Cs2PbHf2O6 [P21/c]; r²SCAN; formation energy per atom: -2.67 eV per atom
Sc15InHfSi15O56 [C2]; r²SCAN; net spin moment: 0.00 μ_B/atom
Na6BaHf2Ti6O20 [R-3]; r²SCAN+U; volume per atom: 12.5 A^3/atom
Ca2CrTc2O12 [Pbcn]; r²SCAN; mass density: 2.52 g cm⁻³; energy relative to competing phases: 37 meV atom⁻¹; cohesive energy E_c: 5.30 eV per atom
cubic Sc2O3 [Ia-3]; r²SCAN; shear modulus G: 87 GPa; modulus of elasticity in tension: 225 GPa; vs observed: shear modulus = 90.5 GPa (on a polycrystal), Young's modulus = 225 GPa (ceramic)
phosphorus [P21/m]; HSE06; calculated E_g^dir: 2.71 eV; mass density: 1.99 g cm⁻³; vs observed: P (black phosphorus (orthorhombic), Cmce): band gap = 0.33 eV (4.4 K, scanning tunneling spectroscopy); P (molecular P4): density = 1.82 g/cm³
MgNiRhIn [F-43m]; r²SCAN; net spin moment: 0.00 μ_B/atom
PaTa [P4/nmm]; r²SCAN; net spin moment: 0.00 μ_B/atom
Ta2ReAu [P4/nmm]; r²SCAN; formation energy per atom: -0.27 eV per atom
SnSi9 [Cc]; the study of doping limits (r²SCAN, against HSE06's band edges); Fermi-level limit for hole doping, measured upward from the top of the valence band: -1.36 eV; n-type Fermi-level limit below E_C: -1.03 eV
CsAcSiO4 [Pnma]; r²SCAN; mass density: 6.55 g cm⁻³; energy relative to competing phases: 7 meV atom⁻¹; cohesive energy E_c: 6.00 eV per atom
InSi4S [R-3m]; the study of doping limits (r²SCAN+rVV10, against HSE06's band edges); Fermi-level limit for hole doping, measured upward from the top of the valence band: -0.08 eV; n-type Fermi-level limit below E_C: -0.60 eV